{"compound": "GaAl4PSb4", "space_group": "R3m", "system": "+1% biaxial strain in the (0001) plane", "method": "vdW-DF-cx", "calculated minimum direct energy gap [eV]": 0.160}
{"compound": "ZnGaAlS2O2", "space_group": "#5", "system": "biaxial ε∥ = +1%, (001) plane", "method": "PBEsol", "calculated minimum direct energy gap [eV]": 1.606}
{"compound": "In2BP3", "space_group": "I-4m2", "system": "-3% uniaxial strain along [001]", "method": "r2SCAN", "calculated minimum direct energy gap [eV]": 0.495}
{"compound": "YAgF4", "space_group": "#123", "method": "SCAN", "calculated minimum direct energy gap [eV]": 3.057}
{"compound": "InBPSb", "space_group": "#160", "system": "[0001] axis strained uniaxially by -1.5%", "method": "B1WC", "calculated minimum direct energy gap [eV]": 1.367}
{"compound": "SiGeO4", "space_group": "I41md", "method": "r2SCAN", "calculated minimum direct energy gap [eV]": 4.017}
{"compound": "KLaIn2Br6", "space_group": "#146", "method": "HISS+SOC", "calculated minimum direct energy gap [eV]": 4.405}
{"compound": "TiO2-II", "space_group": "Pbcn", "method": "MGGAC", "calculated minimum direct energy gap [eV]": 3.369, "experiment": "TiO2 (anatase, I41/amd): smallest direct gap = 3.98 eV (experiment quoted from earlier work)"}
{"compound": "M'-YTaO4", "system": "+3% shear, axes [010] and [100]", "method": "sX-LDA", "calculated minimum direct energy gap [eV]": 5.728, "experiment": "unstrained YTaO4 (C2/c): band gap = 5.0 eV (transmittance)"}
{"compound": "CuAgZnSiSTe3", "space_group": "#1", "system": "+1.6% biaxial strain in (001), no Poisson relaxation", "method": "r2SCAN", "calculated minimum direct energy gap [eV]": 0.497}
{"compound": "Ba2NF", "space_group": "#166", "system": "P = 8 GPa", "method": "LDA", "calculated minimum direct energy gap [eV]": 0.413}
{"compound": "Ca4Bi2O", "space_group": "I4/mmm", "system": "+4.5% shear strain between [100] and [001]", "method": "r2SCAN+D3(BJ)-ATM", "calculated minimum direct energy gap [eV]": 1.448}